orthorhombic CdInAlO<sub>4</sub> (space group Imma), Ga replacing Cd, 1 out of 4 by PBE → length of lattice vector a 6.078 angstrom, b 6.411 angstrom, c-axis lattice parameter 8.926 angstrom, avg. dopant–NN distance (4 neighbors) 1.977 angstrom, relative change in mean atomic volume -1.182 %
hexagonal Tl<sub>2</sub>VCS (11-20) (space group P-6m2), film thickness 6.9 Å by PBE → net magnetic moment μ 0.18 Bohr magnetons per atom
InAlO3 (space group R3m) by LDA → calculated smallest valence-to-conduction band gap at the same k-point 2.364 eV
1T-LiTiS<sub>2</sub> (10-10) (space group P-3m1), film thickness 5.9 Å by PBEsol → density of states within about 0.2 eV of the Fermi energy 0.769 states/eV per atom
ScAlN2 (space group P-4m2), neutral Al vacancy, 32-atom cell, from the pure elements by MACE-MPA-0 (machine-learned potential) → defect formation enthalpy ΔH<sub>f</sub> 6.68 eV
monoclinic Hf<sub>2</sub>TiS<sub>6</sub> (space group C2/m) by r²SCAN+D3(BJ) → calculated band-gap energy 0.72 eV
cubic Sc<sub>4</sub>AsP<sub>3</sub> (space group Pm-3m) by r²SCAN → maximum phonon frequency at Γ (simulation cell) 302.0 1/cm, enthalpy of mixing ΔH<sub>mix</sub> from the Fm-3m end members ScAs and ScP 8.344 meV/atom
Al3P2As (space group P3m1), (11-20) surface, 9.8 Å film by HSE06@PBE → ionization potential 6.01 eV
monoclinic HgZn<sub>5</sub>Te<sub>6</sub> (010) (space group Cm), film thickness 13.0 Å by r²SCAN → calculated smallest valence-to-conduction band gap at the same k-point 1.687 eV
MoS2, sheet by PBE → ionization potential 5.94 eV
orthorhombic LiGaS<sub>2</sub> (010) (space group Pna2<sub>1</sub>), film thickness 15.8 Å by PBE0@PBE → ionization potential 7.51 eV
MoSeTe (space group P-6m2), Br substituting for Se, 1 in 8 by rVV10 → length of lattice vector a 3.494 angstrom, c-axis lattice parameter 13.64 angstrom, avg. dopant–NN distance (3 neighbors) 2.704 angstrom, relative change in mean atomic volume 1.014 %
trigonal In<sub>2</sub>Ga<sub>2</sub>S<sub>3</sub>Se (space group P3m1), neutral antisite S on the Se sublattice, +1.5% biaxial (0001) strain, 32-atom supercell, elemental reference states by vdW-DF-cx (remark: doubtful: it includes the strain energy of another functional's geometry) → defect formation enthalpy ΔH<sub>f</sub> -0.35 eV
SiO2 (space group Pna21), (010) surface, 17.8 Å film by PBE0@PBE → electron affinity 3.43 eV [measured: SiO2 (amorphous): electron affinity = 0.9 eV (298 K)]
LaZn2Pt3 (space group Cmmm) by PBE (remark: doubtful: it includes the strain energy of another functional's geometry) → enthalpy of mixing ΔH<sub>mix</sub> from the P6/mmm end members LaZn<sub>5</sub> and LaPt<sub>5</sub> -218.4 meV/atom
Sc2OSSe (space group P63mc) by PBEsol → lowest optical phonon frequency at Γ (imaginary shown as negative) 44.15 1/cm
Pt<sub>2</sub>GeSi, (001)-oriented film, ~7 Å thick, indexed on the ordered crystal's axes, outermost Ge replaced by V by PBEsol → calculated band-gap energy 0.00 eV
aluminum trichloride (AlCl3) (space group C2/m, no. 12) by r²SCAN+D3(BJ) → mean atomic volume 21.9 Å³/atom [measured: volume = 22.09 Å³/atom (diffraction)]
monoclinic Ta<sub>3</sub>WO<sub>8</sub> (space group C2/m) by PET-OMAD-S (machine-learned potential) → mean atomic volume 11.5 Å³/atom
monoclinic Y<sub>3</sub>GaSc<sub>6</sub>N<sub>10</sub> (space group Pm) by PBEsol → formation energy from the elements -1.76 eV per atom
CdI2-type PtO<sub>2</sub>, atomically thin sheet, 1 monolayer by GLLB-SC → calculated smallest valence-to-conduction band gap at the same k-point 3.411 eV
SnSSe (space group P3m1), neutral S vacancy (site 2 of 2), 24-atom cell, from the pure elements by r²SCAN+D3(BJ) (remark: doubtful: it includes the strain energy of another functional's geometry) → defect formation enthalpy ΔH<sub>f</sub> 1.92 eV
monoclinic Na<sub>5</sub>Cl<sub>3</sub>Br<sub>2</sub> (100) (space group C2/m), film thickness 9.1 Å by PBEsol → electron affinity 2.04 eV
rhombohedral MgZr (space group R-3m) by r²SCAN+rVV10 → density of states within about 0.2 eV of the Fermi energy 0.550 states/eV per atom, average Fermi velocity 4.467 10⁵ m/s
rhombohedral TaNbC<sub>2</sub> (space group R-3m), N replacing C, 1 out of 14 by PBEsol → density of states within about 0.4 eV of the Fermi energy 0.331 states/eV per atom
cubic Mg<sub>3</sub>Ni<sub>20</sub>B<sub>6</sub> (space group Fm-3m) by LDA (remark: doubtful) → density of states within about 0.4 eV of the Fermi energy 0.720 states/eV per atom
InGaTe<sub>2</sub>, Hg replacing Ga in a sheet, 1 out of 9 by PBEsol → vacuum work function 5.11 eV
tetragonal CuSnO<sub>2</sub> (space group P4mm), atomically thin sheet, 1 monolayer by MACE-MPA-0 (machine-learned potential) (remark: doubtful: it includes the strain energy of another functional's geometry) → formation energy from the elements -0.96 eV per atom
tetragonal NbCo<sub>2</sub>Al (space group P4/mmm) by PET-OMat-S (machine-learned potential) → formation energy from the elements -0.35 eV per atom
orthorhombic Cd<sub>3</sub>ZnTe<sub>2</sub>Se<sub>2</sub> (space group Cmm2) by PBEsol+D3 → mean atomic volume 28.4 Å³/atom
Bi<sub>3</sub>SbTe<sub>4</sub>Se<sub>2</sub>, atomically thin sheet by LDA → formation energy from the elements -0.15 eV per atom
hexagonal TiCoGe (space group P-62m) by PBE → mean atomic volume 13.8 Å³/atom